SCAN predicts that rhombohedral Li4CuBr5 (R3m) (uniaxial [11-20] strain of +2%) has a conduction-band effective mass of 0.39 m₀.
HSE06+D3 predicts that monoclinic C3H9ClSi (P21/m) (under 2 GPa pressure) has a calculated E_g (direct) of 7.675 eV.
DD-PBE0 gives C9H7N3 (P-1) a calculated E_g (direct) of 4.101 eV.
PBEsol predicts that monoclinic Cs2UO2I4 (C2/m) (remark: doubtful) has an average nearest-neighbor distance of 2.722 Å and an angle β between the conventional lattice vectors a and c of 103.7 degrees.
r²SCAN gives tetragonal CsLaSn2O6 (P4/mmm) a conduction-band effective mass of 0.21 m₀.
HSE03 predicts that triclinic MnPd4Au (P-1) has a density of states within about 0.4 eV of the Fermi energy of 0.490 states/eV per atom and a max. atomic spin moment m_s of 4.453 μB.
optB88-vdW gives L12 TiAl3 (Pm-3m) an elastic tensor component C44 of 66.24 GPa, a polycrystalline Poisson's ratio ν (Hill average) of 0.236, a longitudinal wave speed c_L in a polycrystal of 7.369 km s⁻¹, a v_t (polycrystal) of 4.332 km s⁻¹ and a Debye characteristic temperature from elastic data of 567.0 K. When TiAl3 (I4/mmm) is measured, the Poisson's ratio is 0.16 (single crystal) and the Debye temperature is 681 K (single crystal, 295 K, from elastic constants, ultrasonic velocities).
PET-OMat-S (machine-learned potential) gives tetragonal ZrMn2Al5 (I4/mmm) a bulk elastic modulus of 110 GPa.
PET-OMat-S (machine-learned potential) gives orthorhombic Mo2Mn3Al (Cmmm) a cell volume per atom of 12.9 Å³/atom.
PET-MAD-S 1.6 (machine-learned potential) gives CsCl-type AgLa (Pm-3m) an E_form of -0.26 eV per atom.
r²SCAN predicts that monoclinic ordered Y2Si2.5Ge0.5 (C2/m) (uniaxial [001] strain of +1%, laterally clamped) has an average nearest-neighbor distance of 2.693 Å, a shortest Si–X distance (X in the first shell) of 2.408 Å and a longest Si bond length in the first coordination shell of 3.030 Å.
HSE06 gives monoclinic Y3Sc3AsSe5 (Cm) (lattice parameters set to Y3Sc3AsS5 values) a density of states within about 0.4 eV of the Fermi energy of 0.350 states/eV per atom.